Simulation summary

When a (001)-oriented monoclinic Ti12Pt2Au4C9 surface (C2/m) (sites: 1) is calculated with RPA, on RPBE's structures, the RPA adsorption energy of F is 0.46 eV.
We ran r2SCAN on rhombohedral ditantalum carbide (R-3m) and found that its density ρ is 14.95 g/cm³, its energy above the lowest-energy combination of other phases is 44 meV per atom, its atomisation energy per atom is 8.50 eV/atom and its Fermi-level density of states is 0.27 per eV per atom. As measured, Ta2C (P-3m1) has a density of 15.1 g/cm³ (298 K). As measured, Ta2C (hexagonal) has a cohesive energy of 8.58 eV per atom (atomization energy from thermochemical data at 298 K).
When rhombohedral Pa2CBr (R-3m) is calculated with r2SCAN+rVV10, the magnetic moment is 0.00 μ_B/atom.
When rhombohedral calcium chromate(V) (R-3c) is calculated with r2SCAN, the magnetic moment is 0.15 μ_B/atom.
When the (100) surface of BiGe5Se6 (P21/m) is calculated with rev-vdW-DF2, the γ_surf is 0.28 J/m².
When monoclinic Y12O12(CN2)4TeSe (P2/m) is calculated with r2SCAN, the mean atomic volume is 15.1 A^3/atom.
We ran r2SCAN on rhombohedral HfTiN2 (R-3m) and found that its bulk elastic modulus is 274 GPa.
We ran r2SCAN on cubic Mn3Pd (Pm-3n) and found that its mean atomic volume is 14.8 A^3/atom.
We ran r2SCAN on a (010)-oriented orthorhombic TaNb surface (Cmmm) and found that its WF is 4.14 eV.
When tetragonal K2Ag8MnAl5F28 (P4/m) is calculated with r2SCAN+rVV10, the density ρ is 4.97 g/cm³, the energy above the lowest-energy combination of other phases is 17 meV per atom and the atomisation energy per atom is 4.46 eV/atom.
We ran r2SCAN on monoclinic Li59AuNb12O60 (P2/m) and found that its E_form is -2.43 eV/atom.
We ran r2SCAN+U on trigonal MnGeTeO6 (P312) and found that its bulk elastic modulus is 140 GPa.
We ran HSE06 on monoclinic BaGe3O7 (P21) and found that its mean atomic volume is 16.6 A^3/atom.
We ran r2SCAN+rVV10 on CsHf20HTe8 (Pmm2) and found that its mean atomic volume is 27.6 A^3/atom.
We ran r2SCAN on cubic TaMnCoAl (F-43m) and found that its bulk elastic modulus is 228 GPa.
We ran r2SCAN on monoclinic gadolinium orthotantalate (C2/c) and found that its mean atomic volume is 12.6 A^3/atom. When GdTaO4 (P2/c) is measured, the volume is 12.61 Å³/atom (diffraction).
When trigonal Pm8Al3N6 (P-3m1) is calculated with r2SCAN, the E_form is -1.30 eV/atom.
We ran r2SCAN on 2H-NaTaS2 and found that its shear modulus is 32 GPa and its Young's modulus is 83 GPa.
We ran r2SCAN+rVV10 on 6H-rubidium magnesium trichloride (P63/mmc) and found that its mean atomic volume is 24.9 A^3/atom. When it is measured, the volume is 25.54 Å³/atom (diffraction).
When brucite-type manganous hydroxide (scheme: MBD-FI, parts: layers) is calculated with HSE06 without dispersion (on r2SCAN+U+rVV10's structures), the E_exf (HSE06, no dispersion) is 9.6 meV Å⁻².
When a (001)-oriented monoclinic Ag3Au6Zn surface (P21/m) is calculated with r2SCAN, the γ_surf is 1.02 J/m².
We ran r2SCAN on hexagonal LiNi2SbTe2 (P63/mmc) and found that its shear modulus is 30 GPa and its Young's modulus is 76 GPa.
When cubic InTaO3 (Fd-3m) is calculated with a learned potential, on a structure that the potential relaxed and DFT didn't, the volume of the MLFF-optimized structure without DFT optimization is 14.65 A^3/atom, the formation energy from a machine-learning potential on its own relaxed structure without DFT relaxation is -2.441 eV/atom and the energy relative to competing phases from a machine-learning potential, on a geometry optimized with the potential but not with DFT is 64 meV per atom.
We ran HSE06 on monoclinic Y2MgGeO6 (P21/c) and found that its computed band gap Eg is 6.68 eV.
We ran r2SCAN on NaLi2Sc6W9Mo4 (P4/mmm) and found that its density ρ is 9.11 g/cm³, its energy above the lowest-energy combination of other phases is 47 meV per atom, its atomisation energy per atom is 5.53 eV/atom and its Fermi-level density of states is 0.46 per eV per atom.
We ran r2SCAN on monoclinic TlFe7Sc15GeS32 (Cm) and found that its bulk elastic modulus is 75 GPa.
When cubic zinc(II) oxide (F-43m) is calculated with r2SCAN's harmonic phonons, and in part a learned potential's expansion of a structure that it relaxed and DFT didn't, the band-gap ZPR with r2SCAN phonons is -209 meV, the ΔEg(300 K) vs. the clamped-nuclei gap (r²SCAN phonons) is -281 meV and the dE_g/dT near 300 K (r2SCAN phonons) is -0.398 meV/K.
When a (110)-oriented orthorhombic Pb4Ti2Ta2O13 surface (C2221) is calculated with r2SCAN, the γ_surf is 0.86 J/m².
When B2 barium sulphide is calculated with r2SCAN, the E_form is -2.24 eV/atom. Experimentally, BaS (Fm-3m) has a formation enthalpy of -459 kJ/mol (298 K, thermochemical tables).
When LiFeIr3Al (P-6) is calculated with r2SCAN, the magnetic moment is 0.66 μ_B/atom.
When a (01-12)-oriented rhombohedral CuAl31As31At surface (R3m) is calculated with r2SCAN, the γ_surf is 0.81 J/m².
We ran r2SCAN+rVV10 on hexagonal CsCdAs (P63/mmc) and found that its mean atomic volume is 34.3 A^3/atom.